Task: estimate the PET-OMat-S (machine-learned potential) result for cubic Al3GaP4 (space group P-43m) (under biaxial strain of +0.8% in the (111) plane).
Answer: elastic strain energy 1.524 meV/atom and average of the two in-plane principal stresses (tension taken as positive) 1.434 GPa

Task: estimate the PBE+U result for orthorhombic KScTi2O6 (space group Amm2).
Answer: electron band mass 1.17 m₀

Task: estimate the MACE-MPA-0 (machine-learned potential) result for smithsonite (zinc(II) carbonate) (at p = 5 GPa).
Answer: cell volume per atom 9 Å3/atom
Experiment gives ZnCO3 (R-3c) at ambient pressure a volume of 9.39 Å³/atom (diffraction).

Task: estimate the PBE result for cubic perovskite monostrontium ruthenate.
Answer: N(E) within ~0.2 eV of EF 0.461 states/eV per atom, DOS spin polarization near EF -1.88 % and largest single-site spin moment (m_max) 1.274 μB
Experiment gives SrRuO3 (Pnma) an ordered moment of 1.4 μB (for Ru, at a low temperature, by neutron diffraction, on a powder).